Benchmark for Na3AlP3O9N (P213)

Volume
- calculated, DFT (r2SCAN): 11.75 Å³/atom
- expt.: 11.73 Å³/atom (293 K, diffraction)